Computed values

* CdBr2Cl3 in P-1: r²SCAN+rVV10 formation energy -0.71 eV per atom
* Hf2W3Zn in R-3m: r2SCAN net magnetic moment 0.00 μB per atom
* Co2Al9 in P2_1/c: r2SCAN density 3.71 g/cm³, energy above competing phases -17 meV/atom, cohesive energy 4.08 eV/atom, states at Fermi level 0.23 per eV per atom [experiment: density = 3.67 g/cm³ (monoclinic), cohesive energy = 3.88 eV per atom (derived from measured elemental cohesive energies and formation heat)]
* Co3Ga4 in P4/mmm: r2SCAN volume 13.0 Å³ per atom
* MgSc2S4 in P2/m: r2SCAN formation energy -2.02 eV per atom
* VSb3S6 in Pmn2_1: r²SCAN+rVV10 volume 23.0 Å³ per atom
* HfSbSiSe6 in C2/m: r²SCAN+rVV10 formation energy -0.72 eV per atom
* CsAgCoF6 in P-1: r²SCAN+U volume 16.2 Å³ per atom
* Re2C in P6_3/mmc: r2SCAN density 18.48 g/cm³, cohesive energy 7.65 eV/atom, states at Fermi level 0.239 per eV per atom
* Y2BO3N in P3m1, (10-11) surface: r2SCAN surface energy 0.83 J/m²
* MgGe2Bi2 in P1: r²SCAN+rVV10 density 7.00 g/cm³, energy above competing phases 64 meV/atom, cohesive energy 3.05 eV/atom, states at Fermi level 0.11 per eV per atom
* LaAlO3 in P-1: r2SCAN bulk modulus 90 GPa [experiment: LaAlO3 (R-3c): bulk modulus = 190 GPa]